Computed values

When orthorhombic Cs₂MnSnTe₄ (space group Fddd) (+1.2% uniaxial strain along [010]) is calculated with PBE, the hole mass (harmonic mean over directions) is 0.374 m_e, the largest spin moment on one atom is 4.187 μB, the energy relative to the unstrained cell is 0.141 meV/atom and the uniaxial stress, positive in tension is 0.106 GPa.

We ran r²SCAN on cubic HfSe₂ (space group Pa3̄) (at 2 GPa) (remark: doubtful: it includes the strain energy of another functional's geometry) and found that its enthalpy relative to the octahedral (1T) structure is 287.3 meV/atom.

We ran HSE06@PBE on trigonal ordered In₀.₅Al₀.₅P (space group P3m1) (+1% biaxial strain in the (0001) plane, other dimensions held) and found that its computed band gap is 1.94 eV. When In0.5Al0.5P (alloy, F-43m) is measured, the smallest direct gap is 2.69 eV (film, 5 K).

We ran MS2 on GeSi5C5Sn (space group R3) (-2% biaxial strain in the (0001) plane) and found that its volume is 12.1 Å³/atom.

We ran RPBE on cubic Ni₂InGe (space group Fm3̄m) and found that its density of states within about 0.2 eV of the Fermi level is 0.427 states/eV per atom and its mean Fermi velocity is 5.615 10⁵ m/s.

We ran HSE06@PBE on orthorhombic Zn₄S₂SeTe (space group Pmm2) and found that its computed smallest direct gap is 2.131 eV.

When wurtzite GaAs (space group P6₃mc) is calculated with PBE, the volume is 23.7 Å³/atom. In experiments on GaAs (F-43m), the volume is 22.59 Å³/atom (diffraction).

When Li2CaGeO4 (space group I-42m) (-0.5% biaxial strain in the (001) plane) is calculated with PBEsol, the lowest optical phonon at the zone centre (negative if imaginary) is 181.7 cm⁻¹ and the mean electronic relative permittivity is 3.370.

We ran PET-OMAD-S (machine-learned potential) on monoclinic MgHg₃S₂Se₂ (space group Cm) and found that its bulk modulus is 52 GPa.

We ran PBE on hexagonal WNbAlN₃ (space group P6̄) and found that its density of states within about 0.4 eV of the Fermi level is 0.266 states/eV per atom.

When trigonal Si₃Sb₄ (space group P31c) is calculated with PBEsol (remark: doubtful), the elastic constant C44 is 9.47 GPa, the Poisson's ratio (Hill average) is 0.370, the longitudinal speed of sound in a polycrystal is 2.906 km/s, the transverse speed of sound in a polycrystal is 1.319 km/s and the elastic Debye temperature is 144.7 K.

We ran SevenNet-0 (machine-learned potential) on orthorhombic Hg₄S₂SeTe (space group Pmmm) (remark: without LO-TO splitting) and found that its top optical phonon is 154 cm-1.

When fcc Al is calculated with LDA, the bulk modulus is 94 GPa. Experiment gives it a bulk modulus of 70 GPa (approximate).

We ran Stillinger-Weber (force field) on beta-HgS (space group F-43m) (on the lattice of CdS) and found that its longitudinal speed of sound in a polycrystal is 3.649 km/s, its transverse speed of sound in a polycrystal is 1.766 km/s and its elastic Debye temperature is 202.6 K. When unstrained HgS (cinnabar, P3121) is measured, the longitudinal speed of sound is 2.4 km/s and the transverse speed of sound is 1.27 km/s. When unstrained HgS (phase not stated) is measured, the Debye temperature is 152 K (calorimetric, extrapolated to 0 K).

When B27 FeB is calculated with BLYP, the density of states within about 0.2 eV of the Fermi level is 0.809 states/eV per atom, the spin polarisation near the Fermi level is -75.64 % and the largest spin moment on one atom is 1.184 μB. As measured, it has an ordered moment of 1.1 μB (for Fe, 4 K, magnetisation).

When rhombohedral InGaS₃ (space group R3̄) is calculated with MACE-MPA-0 (machine-learned potential), the energy of formation is -0.49 eV/atom.